Simulation summary

NiLaSb [F-43m, cubic] was studied in HSEsol, where its calculated least direct gap equals 1.38 eV, its calculated band gap with spin-orbit coupling equals 0.62 eV, its density equals 7.65 g/cm³ and its energy above competing phases equals 17 meV/atom.
Ga3CoO6 [P-6m2, hexagonal] was studied in HSE06, where its calculated least direct gap equals 2.52 eV.
VTiZrO6 [C2, monoclinic] was studied in r2SCAN+U, where its calculated least direct gap equals 1.27 eV.
In2ScKF6 [Fm-3m, cubic] was studied in HSE06, where its calculated least direct gap equals 4.77 eV.
Within HSE06, Ti2Li3KF12 [P312, trigonal] is found to have a calculated least direct gap of 6.33 eV.
VMg4O5 [I4/m, tetragonal] was studied in HSE06, where its calculated least direct gap equals 3.25 eV.
Within HSE06, Ag4O5Se [I-4, tetragonal] is found to have a calculated least direct gap of 1.20 eV, a density of 5.76 g/cm³ and an energy above competing phases of 45 meV/atom.
Within r²SCAN, SnGeP4 [Pbam] is found to have a calculated least direct gap of 0.89 eV.
Bi9Lu5Ba12O42 [C2/m, monoclinic] was studied in r2SCANh, where its calculated least direct gap equals 1.03 eV.
MoV2O6 [P42/mnm, tetragonal] was studied in r2SCANh, where its calculated least direct gap equals 1.14 eV, its density equals 5.21 g/cm³ and its energy above competing phases equals 15 meV/atom.
silver antimony sulfide (AgSbS2) [Fd-3m, cubic] was studied in HSE06, where its calculated least direct gap equals 1.77 eV. Measurements on AgSbS2 (miargyrite, monoclinic, Cc) find a band gap of 1.72 eV (powder, diffuse reflectance spectroscopy).
Ga2MgSiAs4 [P-42m, tetragonal] was studied in HSE06, where its calculated least direct gap equals 1.12 eV.
Within HSE06, Bi2Sb2TeSe5 [P21/m, monoclinic] is found to have a calculated least direct gap of 0.65 eV.
Within HSE06, Nb3O2Br2F9 [P-1, triclinic] is found to have a calculated least direct gap of 2.31 eV.
Within HSE06, calcium pyroantimonate (Ca2Sb2O7) [P21, monoclinic] is found to have a calculated least direct gap of 2.09 eV.
Within r²SCAN, Hf2SrBaN4 [R-3m, rhombohedral] is found to have a calculated least direct gap of 0.58 eV.
NaNi3O6 [C2/m] was studied in r2SCAN+U+rVV10, where its calculated least direct gap equals 0.91 eV.
Within HSE06, Na3Si3N5 [P-1, triclinic] is found to have a calculated least direct gap of 4.61 eV, a density of 2.84 g/cm³ and an energy above competing phases of 58 meV/atom.
Within HSE06, MoSiO4 [C2/m, monoclinic] is found to have a calculated least direct gap of 1.47 eV and a density of 5.65 g/cm³.
Within HSE06, Ti2Ba3O7 [Fmm2, orthorhombic] is found to have a calculated least direct gap of 4.03 eV.
BiAl2Se5 [C2/m] was studied in r2SCAN+rVV10, where its calculated least direct gap equals 1.04 eV.
Within HSE06, SnRhNa2O6 [P21/c, monoclinic] is found to have a calculated least direct gap of 1.22 eV.
Within r2SCAN+U+rVV10, Fe3LaO6 [Pna21, orthorhombic] is found to have a calculated least direct gap of 2.56 eV.
Within HSE06, MgSc2O4 [Fd-3m] is found to have a calculated least direct gap of 5.73 eV.
Within HSE06, Cs4CNI3 [Cm, monoclinic] is found to have a calculated least direct gap of 5.00 eV.
w-boron nitride [P63mc, hexagonal] was studied in HSE06+D3, where its calculated least direct gap equals 10.08 eV, its density equals 3.58 g/cm³ and its energy above competing phases equals 19 meV/atom. As measured, it has a density of 3.48 g/cm³ (wurtzite, 300 K). As measured, BN (hexagonal (layered), P63/mmc) has a smallest direct gap of 6.42 eV (film, 300 K, photocurrent excitation spectroscopy).
Within r2SCAN+U, NiTiMoO6 [Pna21] is found to have a calculated least direct gap of 2.35 eV.
InCd2NaS4 [R32, rhombohedral] was studied in HSE06, where its calculated least direct gap equals 2.54 eV and its calculated band gap with spin-orbit coupling equals 2.54 eV.
Within HSE06, Ba(IO3)2 [P-3] is found to have a calculated least direct gap of 5.85 eV.
Within r2SCAN+U, NaCuO2 [C2/m] is found to have a calculated least direct gap of 1.41 eV.
CaCuO2 [C2/m] was studied in HSE06, where its calculated least direct gap equals 3.07 eV and its density equals 4.78 g/cm³.
Within r²SCAN, RuLaSiO5 [Pbam, orthorhombic] is found to have a calculated least direct gap of 0.37 eV.